DFT results

Cd5S2Se2Te (I-4m2) | PET-OMat-S (machine-learned potential) | VRH shear modulus G 15.73 GPa | isotropic Young's modulus in the Voigt–Reuss–Hill (VRH) scheme 42.28 GPa | elastic constant C<sub>11</sub> 71.80 GPa | elastic constant C<sub>12</sub> 25.91 GPa | elastic constant C<sub>13</sub> 38.87 GPa | elastic constant C<sub>33</sub> 55.94 GPa
monoclinic Ba4 O8 Si1 Sn1 (Pm, No. 6) | DFT-PBEsol | atomic volume 18 A^3/atom
LiHg2TlS4 (I-42m) | TM | atomic volume 25 A^3/atom
monoclinic Ba1 O4 (P2/m, No. 10) | r²SCAN+D3(BJ) | DOS near E<sub>F</sub> (about ±0.2 eV) 0.668 states/eV per atom
rhombohedral As1 Ga7 P3 Sb3 (R3m, No. 160) | DFT-PBEsol | atomic volume 24 A^3/atom
cubic Ga2 O4 Sr1 (Fd-3m, No. 227), lattice fixed to that of SrSc<sub>2</sub>O<sub>4</sub> | DFT (r2SCAN) | calculated band gap 2.0 eV; vs expt.: unstrained Ga2 O4 Sr1 (phase not stated): optical gap 4.7 eV (optical absorption)
tetragonal Al5 As4 Sb1 (I-4m2, No. 119), ε_[001] = -0.5%, uniaxial | hybrid DFT (HSE06) | calculated band gap 1.8 eV
Cd2STe (I-42d) | r²SCAN+SOC | atomic volume 30 A^3/atom
triclinic Ga2 Mg1 S1 Se2 Te1 (P1, No. 1) | DFT (r2SCAN) | highest Γ-point phonon frequency of the simulation cell 333.3 cm^-1 | excess enthalpy over a mechanical mixture of P1 MgGa<sub>2</sub>Se<sub>3</sub>Te and P1 MgGa<sub>2</sub>S<sub>3</sub>Te 3.281 meV per atom
CsSnCl3 (Pnma) | Hartree-Fock | atomic volume 39 A^3/atom; vs expt.: CsSnCl3 (Pm-3m): volume 33.35 Å³/atom (diffraction)
monoclinic Ba2 Bi2 O5 (P2<sub>1</sub>/c, No. 14) | r²SCAN+D4 | mean electronic dielectric constant ε<sub>∞</sub> 4.812 | orientationally averaged refractive index in the long-wavelength limit 2.194
orthorhombic Be1 Se1 Te3 Zn3 (Pmm2, No. 25) | hybrid DFT (HSE06) | calculated band gap 2.2 eV
orthorhombic Cu1 O3 Sr2 (Immm, No. 71), biaxial ε<sub>∥</sub> = -2%, (010) plane | DFT-PBEsol | lowest Γ-point phonon frequency excluding acoustic modes (imaginary reported as negative) 123.7 cm^-1
PtNiB2 (Pmn21) | hybrid DFT (HSE06) | calculated band gap 0.0 eV
tetragonal In1 N4 Sc2 Y1 (P4mm, No. 99), biaxial ε<sub>∥</sub> = +2.25%, (001) plane | MS0 | atomic volume 13 A^3/atom
cubic Cu4 Sn1 Zr1 (F-43m, No. 216) | DFT (r2SCAN) | DOS near E<sub>F</sub> (about ±0.2 eV) 0.871 states/eV per atom
hexagonal Ir1 La1 Zn1 (P-6m2, No. 187), under uniaxial strain of +2.4% in the [1-100] direction, other dimensions fixed | rev-vdW-DF2 (remark: without LO-TO splitting) | highest phonon wavenumber at q = 0 (without LO–TO splitting) 189 cm^-1
trigonal Ag1 Al1 Se2 (P3m1, No. 156), ε_[1-100] = +1%, uniaxial | hybrid DFT (HSE06) | mean strain normal to the load axis -0.267 %
ZrIr2Ni (P4/mmm) | DFT (r2SCAN) | DOS near E<sub>F</sub> (about ±0.2 eV) 0.736 states/eV per atom | average band velocity magnitude at E<sub>F</sub> 4.076 10⁵ m/s | direction-averaged ω<sub>p</sub> 5.350 eV | Drude plasma frequency for light polarized in the basal plane 5.679 eV | ħω_p,c 4.621 eV | bulk resistivity × MFP, directional mean 9.282 10⁻¹⁶ Ω m²
triclinic Ga1 In3 S2 Se4 (P1, No. 1) | SevenNet-0+D3(BJ) (machine-learned potential) | VRH shear modulus G 12.22 GPa | isotropic Young's modulus in the Voigt–Reuss–Hill (VRH) scheme 32.35 GPa | highest Γ-point phonon frequency of the simulation cell 349.5 cm^-1 | excess enthalpy over a mechanical mixture of Imm2 Ga<sub>2</sub>SSe<sub>2</sub> and Imm2 In<sub>2</sub>SSe<sub>2</sub> 3.644 meV per atom | Hill-averaged Poisson ratio 0.324 | polycrystalline longitudinal sound velocity 3.061 km/s
Ba2YLuO5 (P1) | DFT-PBEsol | VRH shear modulus G 44.04 GPa | isotropic Young's modulus in the Voigt–Reuss–Hill (VRH) scheme 114.2 GPa | highest Γ-point phonon frequency of the simulation cell 644.7 cm^-1 | excess enthalpy over a mechanical mixture of Ima2 Ba<sub>2</sub>Lu<sub>2</sub>O<sub>5</sub> and Ima2 Ba<sub>2</sub>Y<sub>2</sub>O<sub>5</sub> -0.039 meV per atom | Hill-averaged Poisson ratio 0.297 | polycrystalline longitudinal sound velocity 4.871 km/s
SnVAsO6 (P312) | DFT-PBEsol (remark: not the ground state) | atomic volume 11 A^3/atom
tetragonal C5 N1 V3 Zr3 (P4/mmm, No. 123), lattice fixed to that of Ti<sub>3</sub>V<sub>3</sub>C<sub>5</sub>N | hybrid DFT (HSE06) | calculated band gap 0.0 eV
tetragonal In1 Mn1 (P4/mmm, No. 123) | PBEsol+SOC | calculated band gap 0.0 eV